First-principles data

HSEsol predicts that B2 AlFe has a density of states within about 0.4 eV of the Fermi energy of 0.754 states/eV per atom, a near-EF spin polarization of -83.36 % and a maximum spin magnetic moment on a single atom of 0.991 μ_B. Measurements on AlFe (Pm-3m) find an ordered moment of 0 μB (for Fe). DFT (r2SCAN) predicts that an aluminum atom occupying a zinc lattice site in SnZnRh4Sc2 (space group R-3m, #166) (site fraction 1/4) has a substitution energy E_sub of -1.0 eV. SevenNet-l3i5 (machine-learned potential) gives Pd4ZrHf2Si4 (space group Immm, #71) a volume per atom of 16 Å³/atom. PET-MAD-S 1.6 (machine-learned potential) predicts that Au substituting for Ta in ferroelectric LiTaO3 (space group R3c) (1 in 14) has a substitution energy E_sub of 12.5 eV. hybrid DFT (HSE06) gives a neutral tellurium-site vacancy (site 1 of 4) in ZnCdSeTe (space group P1, #1) (32-atom supercell) a calculated maximum gap around the Fermi energy of 1.596 eV and a calculated electronic gap between occupied and empty levels of 1.596 eV. optB88-vdW gives a molybdenum atom occupying an yttrium lattice site in fergusonite TaYO4 (space group C2/c, #15) (site fraction 1/8) (remark: doubtful: it includes the strain energy of another functional's geometry) a substitution energy E_sub of 7.7 eV. PET-OMat-S (machine-learned potential) gives a copper atom occupying a zinc lattice site (site 1 of 3) in Zn5Mg2O7 (space group Imm2, #44) (site fraction 1/10) a substitution energy E_sub of 2.5 eV. HSE12s+SOC predicts that the (110) facet of WVNb2 (space group Fm-3m, #225) (9.0 Å thick layer) has a density of states within about 0.2 eV of the Fermi energy of 0.910 states/eV per atom. hybrid DFT (HSE06) gives a fluorine atom occupying a chlorine lattice site in a sheet of ZrSe2Cl2 (x_F = 8.33%) an E_vac − E_CBM of 4.1 eV. OFR2 gives the (0001) surface of Pd3AuBi2Sb6 (space group R-3) (7.4 Å film) (remark: doubtful) a density of states within about 0.2 eV of the Fermi energy of 0.298 states/eV per atom. hybrid DFT (HSE06) predicts that a neutral O interstitial in Ta5Mo (space group P4/mmm) (24-atom cell) has a density of states within about 0.4 eV of the Fermi energy of 0.804 states/eV per atom. DFT (r2SCAN) gives PdNbTi2 (space group P4/mmm, #123) a density of states within about 0.2 eV of the Fermi energy of 0.837 states/eV per atom and a mean magnitude of the group velocity on the Fermi surface of 3.774 10⁵ m/s.